DFT results

compound  space group  case  functional  remark  result  experiment
MnInAgTe$_2$  I-4m2  -  HSE  -  largest local spin magnetic moment μ$_{spin}$ 4.344 Bohr magnetons  -
Sn$_4$PtIr$_3$Mn$_4$  P-43m  UUDD spin arrangement  GGA-PBEsol  -  largest local spin magnetic moment μ$_{spin}$ 3.464 Bohr magnetons; DOS near E$_F$ (about ±0.4 eV) 0.628 states/eV per atom  -
Mn$_2$PbCl$_6$  P-31m  under uniaxial strain of +1% in the [0001] direction  GGA-PBEsol  -  largest local spin magnetic moment μ$_{spin}$ 4.399 Bohr magnetons; magnetocrystalline anisotropy energy (MAE, easy axis positive) -0.043 meV atom⁻¹; MAE density (easy axis if positive) -0.275 MJ/m³; atomic orbital magnetic moment (most magnetic element) 0.005 Bohr magnetons; strain-induced change in total energy 0.150 meV atom⁻¹; applied uniaxial stress (σ > 0 for tension) 0.263 GPa  -
Ga$_2$MnBa$_2$O$_6$  R-3m  at 5 GPa  TASK  -  largest local spin magnetic moment μ$_{spin}$ 3.224 Bohr magnetons  -
MgCdCoAs2O8  P1  +1.6% biaxial strain in the (001) plane, other dimensions held  HSE  -  largest local spin magnetic moment μ$_{spin}$ 2.740 Bohr magnetons  -
Cu$_3$CoSc$_4$  P4/mmm  under biaxial strain of -3.6% in the (001) plane  HSE  doubtful  largest local spin magnetic moment μ$_{spin}$ 1.440 Bohr magnetons  -
Sr2ScFe3O9  P-3m1  -  HSE  -  largest local spin magnetic moment μ$_{spin}$ 3.930 Bohr magnetons  -
RhIrMn$_3$Se$_8$  Cm  at 1 GPa  HSE12s  not the ground state  largest local spin magnetic moment μ$_{spin}$ 4.529 Bohr magnetons  -
CoCa$_2$O$_3$  C2/m  -  DFT-LDA  not the ground state  largest local spin magnetic moment μ$_{spin}$ 2.385 Bohr magnetons  -
GaFeInF$_6$  C2  spiral order, spins rotating in 90° steps  HISS  -  largest local spin magnetic moment μ$_{spin}$ 3.503 Bohr magnetons; energy relative to the FM-initialized state -0.291 meV per Fe atom  -
antifluorite ReK$_2$Cl$_6$  -  -  PBEsol0  not the ground state  largest local spin magnetic moment μ$_{spin}$ 2.593 Bohr magnetons  ordered moment 2.7 μB (for Re, neutron diffraction)
CrSnInCl$_6$  P3  strained +1.5% in shear between [1-100] and [11-20]  vdW-DF-cx  -  largest local spin magnetic moment μ$_{spin}$ 2.776 Bohr magnetons  -
BiMnCsCl$_6$  P312  -  HSE  -  largest local spin magnetic moment μ$_{spin}$ 4.560 Bohr magnetons  -
CuAs$_2$O$_6$  P-1  -  vdW-DF  -  largest local spin magnetic moment μ$_{spin}$ 0.558 Bohr magnetons  -
Pd$_2$Rh$_3$Gd  P6$_3$22  -  PBE+U  -  largest local spin magnetic moment μ$_{spin}$ 6.890 Bohr magnetons  -
CoCs$_5$SeO$_2$  P4/mmm  -  MS1  -  largest local spin magnetic moment μ$_{spin}$ 1.779 Bohr magnetons  -
NiNa$_3$O$_2$  P4$_2$/mnm  -  rSCAN  -  largest local spin magnetic moment μ$_{spin}$ 0.851 Bohr magnetons  -
FeMn$_3$B$_3$  Cmcm  -  GGA-PBE  -  largest local spin magnetic moment μ$_{spin}$ 2.030 Bohr magnetons  -
C8H12Cl4N4O2V2  P-1  -  r2SCAN+rVV10  -  largest local spin magnetic moment μ$_{spin}$ 0.733 Bohr magnetons  -
NbCrSr$_2$O$_6$  C2/m  AFM stacking of FM (010) layers  GGA-PBEsol  -  largest local spin magnetic moment μ$_{spin}$ 2.512 Bohr magnetons; energy relative to the FM-initialized state -86.18 meV per Cr atom  -
Cr2O3  Immm  spins parallel  PBEsol+U  -  largest local spin magnetic moment μ$_{spin}$ 2.489 Bohr magnetons  Cr2O3 (R-3c): ordered moment 2.48 μB (for Cr, spherical neutron polarimetry)
CoB$_2$PbO$_6$  R-3  -  HSE  -  largest local spin magnetic moment μ$_{spin}$ 2.741 Bohr magnetons  -
C$_4$H$_{24}$Cl$_2$N$_8$NiO$_8$Se$_4$  P-1  same cell size and shape as C$_4$H$_{24}$Cl$_2$N$_8$NiO$_8$S$_4$  revPBE0  -  largest local spin magnetic moment μ$_{spin}$ 1.692 Bohr magnetons  -
U3O8  P-62m  started as P-62m  r²SCAN  -  largest local spin magnetic moment μ$_{spin}$ 0.593 Bohr magnetons; relative total energy (Cmmm phase taken as zero) 0.90 meV atom⁻¹  -
FeZr$_4$N$_2$  Cmcm  AFM stacking of FM (001) layers  HSEsol  doubtful  largest local spin magnetic moment μ$_{spin}$ 2.313 Bohr magnetons  -
MnCd$_3$S$_3$Se  Amm2  under biaxial strain of +2% in the (001) plane  TASK  -  largest local spin magnetic moment μ$_{spin}$ 4.450 Bohr magnetons  -
NiCo$_5$O$_8$  R3m  -  PBE+U  -  largest local spin magnetic moment μ$_{spin}$ 2.650 Bohr magnetons  -
Mn$_2$PbF$_6$  P-31m  ferromagnetic  LAK  -  largest local spin magnetic moment μ$_{spin}$ 4.602 Bohr magnetons  -
BaCrF6  Fm-3m  -  r²SCAN  -  largest local spin magnetic moment μ$_{spin}$ 1.779 Bohr magnetons  -
Al$_2$Ir$_3$Mn  P-3m1  UUDD spin arrangement  r²SCAN  -  largest local spin magnetic moment μ$_{spin}$ 3.849 Bohr magnetons  -
Li3NpS4  Fmmm  -  HSE  -  largest local spin magnetic moment μ$_{spin}$ 2.312 Bohr magnetons  -
MnRuPt6  Fm-3m  -  GGA-PBEsol  -  largest local spin magnetic moment μ$_{spin}$ 3.912 Bohr magnetons  -